First-principles data

At the DFT-r2SCAN level, ordered Ga$_{0.2}$Al$_{0.8}$P in Imm2, No. 44 (+0.5% uniaxial strain parallel to [010]) shows a hole mass (harmonic mean over directions) of 0.336 m_e.
According to PBE+D3(BJ), romarchite (SnO) (-2.4% isotropic strain within the (001) plane) has a volume of 16.9 Å³ per atom. In experiments on unstrained SnO (P4/nmm), the volume is 17.48 Å³/atom (diffraction).
According to DFT-PBEsol, Hg1 Sn1 Zn2 in F$\bar{4}$3m, No. 216 (3 GPa) has a lattice constant a of 6.771 Å, a density of 9.629 g/cm³, a mean distance to the nearest neighbour of 2.932 Å, a shortest distance from Zn to its first shell of neighbours of 2.932 Å, a longest distance from Zn to its first shell of neighbours of 2.932 Å and a change in volume of -4.282 %.
At the vdW-DF-cx level, Ag1 In1 S1 Se1 in I2$_{1}$2$_{1}$2$_{1}$, No. 24 shows an energy of formation of -0.42 eV per atom.
According to mBJ, Bi1 S2 Tl1 in R$\bar{3}$m, No. 166 (4 GPa) has a calculated band gap of 0.77 eV. When Bi1 S2 Tl1 (R-3m) at ambient pressure is measured, the band gap is 0.4 eV.
At the DFT-PBE level, As1 Na2 P1 Re2 in P4mm, No. 99 (+3% biaxial strain in (001), no Poisson relaxation) shows a mean distance to the nearest neighbour of 2.677 Å, a shortest distance from As to its first shell of neighbours of 2.558 Å and a longest distance from As to its first shell of neighbours of 2.558 Å.
At the PET-MAD-S 1.6 (machine-learned potential) level, Ge3 N8 Zr3 in R3, No. 146 (-1% isotropic strain within the (0001) plane) shows an energy relative to the unstrained cell of 2.067 meV/atom and a mean in-plane stress, positive in tension of -2.851 GPa.
At the CHGNet 0.3.0 (machine-learned potential) level, In2GaScN4 in I-4 shows a volume of 14.6 Å³ per atom.
According to MACE-MPA-0 (machine-learned potential), ordered Mg$_{0.8}$Zn$_{0.2}$S in C2/m, No. 12 (remark: without LO-TO splitting) has a top optical phonon of 314 cm⁻¹.
According to DFT-PBE, Al3 Cu2 in P$\bar{3}$m1, No. 164 (+0.8% isotropic strain within the (0001) plane) has a volume of 15.2 Å³ per atom.
According to DFT-PBE, B2 AuMg in Pm-3m has a lattice constant a of 3.303 Å, a density of 10.20 g/cm³ and a mean distance to the nearest neighbour of 2.860 Å. Measurements on it find a = 3.27 Å (cP2).
According to DFT-PBE, Ce2YLuO6 in Pm has a largest spin moment on one atom of 0.918 μB.
According to LAK, Cu2 Ni1 in I4/mmm, No. 139 (remark: doubtful) has a density of states within about 0.2 eV of the Fermi level of 0.551 states/eV per atom.
At the PET-OMAD-S (machine-learned potential) level, Nb (+1.5% isotropic strain within the (001) plane) shows a volume of 17.7 Å³ per atom. Experiment gives unstrained Nb (Im-3m) a volume of 18.07 Å³/atom (diffraction).
At the DFT-PBEsol level, In4 Ni5 Sn1 in Cm, No. 8 shows a volume of 16.2 Å³ per atom.
At the PET-OMat-S (machine-learned potential) level, ZrPtSi2 in Pmn21 (+1.2% biaxial strain in the (010) plane) shows a volume of 16.1 Å³ per atom.
At the DFT-PBE level, Fe3 Mn1 in Pmm2, No. 25 shows a volume of 10.4 Å³ per atom.
According to DFT-r2SCAN, alpha-quartz SiO2 in P3221 (+1% biaxial strain in the (0001) plane, other dimensions held) has an energy relative to the unstrained cell of 0.330 meV/atom and a mean in-plane stress, positive in tension of 0.891 GPa.
At the PET-OMat-S (machine-learned potential) level, Mg2 O6 Si1 Ti1 in R3, No. 146 (-1.2% uniaxial strain parallel to [11$\bar{2}$0]) shows a volume of 9.5 Å³ per atom.
At the PET-OMAD-S (machine-learned potential) level, MoTaN2 in P4/mmm shows an energy of formation of -0.70 eV per atom.
At the DFT-PBE level, ordered ZnS$_{0.75}$Te$_{0.25}$ in Cm, No. 8 (4 GPa) shows a mean electron mass of 0.16 electron masses.
At the DFT-PBE level, B6 Er2 Mn3 in Cmmm, No. 65 shows an energy of formation of -0.49 eV per atom.
At the DFT (LDA) level, Hg6Si2O7 in C2/m shows a mean electron mass of 0.66 electron masses.
According to DFT-r2SCAN, ordered K$_{0.5}$Li$_{0.5}$Se in P6$_{3}$/mmc, No. 194 has a calculated band gap of 1.11 eV.